Computed values

Within OFR2, intermetallic Ca2Ir2Al (Immm) is found to have a calculated bandgap of 0.00 eV. intermetallic ScRuZn5 (P4/mmm) (lattice fixed to that of ScRuAl5) was studied in LAK, where its calculated bandgap equals 0.00 eV. Within v2-sregTM, Sb2S2Se (R3m) is found to have a calculated bandgap of 0.35 eV. Experiment gives Sb2S2Se (alloy, Pnma) a band gap of 1.42 eV (film, optical transmission). Within LDA (VWN), the zinc gallium selenide Zn3Ga2Se6 (R3) (under biaxial strain of +2% in the (10-10) plane) is found to have a calculated bandgap of 0.95 eV. Within rev-vdW-DF2, Ta2HfS4Te2 (P3m1) is found to have a calculated bandgap of 0.00 eV. intermetallic Au2NiSn (R3m) (sheared by +1.8% between the [1-100] and [0001] axes) was studied in hybrid DFT (HSE06), where its calculated bandgap equals 0.00 eV. Within DFT (LDA), the aluminum niobium fluoride AlNbF8 (Amm2) is found to have a calculated bandgap of 4.42 eV. the yttrium lutetium oxide YLuO3 (Pnma) (under biaxial strain of +1.5% in the (100) plane) was studied in PBE0, where its calculated bandgap equals 6.60 eV. PdS2O5 (C2/c) (under biaxial strain of -1.2% in the (010) plane) was studied in rev-vdW-DF2, where its calculated bandgap equals 0.54 eV. Within HSE06+D3, CHN5O3 (Cc) (-1.6% uniaxial strain parallel to [001]) is found to have a calculated bandgap of 4.84 eV. Within hybrid DFT (HSE06), In2Ga2STe5 (Cm) is found to have a calculated bandgap of 0.69 eV. Au8SF6 (R-3) was studied in DFT (LDA), where its calculated bandgap equals 0.00 eV. C4H6Se (C2/c) was studied in SCAN+rVV10, where its calculated bandgap equals 1.82 eV. Within hybrid DFT (HSE06), the strontium tin telluride SrSn2Te3 (P-3m1) is found to have a calculated bandgap of 1.06 eV. C4H12Br4FeP (F-43m) (at 2 GPa) was studied in HISS, where its calculated bandgap equals 3.43 eV. C5H10N2Te2 (C2/c) (at 6 gigapascals) was studied in rVV10, where its calculated bandgap equals 0.91 eV. Within PBEsol+DMFT, Mn4NiC2As (P-6m2) (+1.6% biaxial strain in the (11-20) plane) is found to have a calculated bandgap of 0.00 eV. Within r2SCAN+rVV10, Sn2S3Se (C2/m) (under biaxial strain of +2% in the (001) plane) is found to have a calculated bandgap of 1.00 eV. strontium stannate (SrSnO3) (Imma) (+1.2% uniaxial strain parallel to [010]) was studied in DD-PBE0, where its calculated bandgap equals 3.91 eV. Experimentally, unstrained SrSnO3 (Pnma) has a band gap of 3.9 eV (powder, 295 K, UV-Vis-NIR reflectance). Within hybrid DFT (HSE06), Ba2Ca2Zn2AsPBi2 (Cm) (at 3 gigapascals) is found to have a calculated bandgap of 0.68 eV. the mercury cadmium oxide Hg2CdO3 (Cmc21) was studied in DFT (r2SCAN), where its calculated bandgap equals 0.00 eV. Within optB88-vdW, Cr4CP3 (C2) (at 4 gigapascals) is found to have a calculated bandgap of 0.00 eV. Within DD-RSH-CAM, LaLuV2O8 (I-4m2) is found to have a calculated bandgap of 5.93 eV. Within rMGGAC, Pb3GeO (Pm-3m) is found to have a calculated bandgap of 0.00 eV. Within r2SCAN+D3(BJ)-ATM, C16H14IN3S2 (P1) is found to have a calculated bandgap of 2.85 eV. Ge6NbTe8 (R-3) was studied in DFT (LDA), where its calculated bandgap equals 0.00 eV. Al5NAs2Sb2 (R3m) was studied in DFT-PBEsol, where its calculated bandgap equals 0.00 eV. the platinum niobium selenide PtNb2Se6 (C2/m) (under biaxial strain of +0.8% in the (010) plane) was studied in rev-vdW-DF2, where its calculated bandgap equals 0.00 eV. zinc gallium selenide (ZnGa2Se4) (Fd-3m) (-3% uniaxial strain parallel to [110]) was studied in r2SCAN0, where its calculated bandgap equals 2.11 eV. Experimentally, unstrained ZnGa2Se4 (phase not stated) has a band gap of 2.2 eV (298 K, approximate value). Within DFT-PBEsol, intermetallic FeNi4Cd3 (P4/mmm) is found to have a calculated bandgap of 0.00 eV. Within hybrid DFT (HSE06), Ruddlesden–Popper K2SrTa2O7 is found to have a calculated bandgap of 3.63 eV. Measurements on it find a band gap of 3.8 eV (powder, diffuse reflectance). Within hybrid DFT (HSE06), Ga5As4Sb (R-3m) (on the lattice of In5As4Sb) is found to have a calculated bandgap of 0.00 eV.